VCo4Ga3, slab model of the (100) surface, about 8 Å thick ({110} on the underlying cubic axes), with Ir for the outermost Co / r2SCAN / calculated VBM–CBM gap 0.00 eV
tetragonal SrY4Rh5 (space group P4/mmm), (110) surface, 4.8 Å film / HSE06 / calculated VBM–CBM gap 0.00 eV
monoclinic GaTaO4 (space group C2/m), (110) surface, 3.6 Å film / HSE12s / calculated VBM–CBM gap 5.52 eV [observed: bulk GaTaO4 (P2/c): band gap 4.61 eV (powder, diffuse reflectance)]
tetragonal Co4Pt5Zn (space group P4/mmm), (110) surface, 3.8 Å film / WC / calculated VBM–CBM gap 0.00 eV
tetragonal Ca3La4 (space group I4/mmm) / HSE06 / calculated VBM–CBM gap 0.00 eV
CsCl-type ScAu, (110) surface, 14.2 Å film / HSE06 / calculated VBM–CBM gap 0.00 eV [observed: bulk ScAu (CsCl type, Pm-3m): band gap 0 eV (a metal, no gap)]
ScSb3Se4Te2, sheet / HSE06 / calculated VBM–CBM gap 1.33 eV
hexagonal TaW2MoN4 (space group P-6m2), (11-20) surface, 7.1 Å film / r²SCAN+SOC / calculated VBM–CBM gap 0.00 eV
MnZnF4 (space group P21/c), (010) surface, 4.8 Å film / PBEsol+DMFT (remark: not the ground state) / calculated VBM–CBM gap 5.58 eV
tetragonal Hf5AlPb2 (space group I4/mcm), (101) surface, 12.3 Å film / optB88-vdW / calculated VBM–CBM gap 0.00 eV
Sr2AuSb (space group Fm-3m), (110) surface, 13.7 Å film / HSE06 / calculated VBM–CBM gap 0.54 eV
monoclinic Ge5Si (space group P21/m), (100) surface, 13.8 Å film, hydrogen-capped / HSE06 / calculated VBM–CBM gap 1.41 eV